## Al5BP6 in P3m1
LAK results
average volume per atom: 19.4 Å³/atom

## TiScO3 (titanium scandium oxide) in R3c, lattice parameters set to TiInO3 values
LDA results
magnetization M: 0.15 μB per atom

## SiGe2 in P3m1
GFN1-xTB (tight binding) results
average volume per atom: 23.5 Å³/atom

## Nb7V in P2/m, +2.4% uniaxial strain along [010]
GFN1-xTB (tight binding) results
average volume per atom: 17.8 Å³/atom

## NbGa3 in I4/mmm, at 10 GPa
PBEsol results
density of electronic states g(E) within roughly 0.2 eV on either side of the Fermi level: 0.147 states/eV per atom

## hexagonal cadmium(II) sulfide, under uniaxial strain of -2% in the [11-20] direction
PET-MAD-S 1.6 (machine-learned potential) results
ΔE vs. the undeformed cell: 1.546 meV per atom
applied uniaxial stress (σ > 0 for tension): -0.954 GPa

## elemental selenium in Pm-3m
r2SCAN+D3(BJ) results
average volume per atom: 21.8 Å³/atom
measured: Se (P21/c): volume 29.25 Å³/atom (150 K, diffraction)

## Co7PtPd6 in P4/mmm, at 12 GPa
WC results
density of electronic states g(E) within roughly 0.4 eV on either side of the Fermi level: 1.159 states/eV per atom
spin polarization around the Fermi energy: -66.69 %
max. atomic spin moment ms: 1.843 μ_B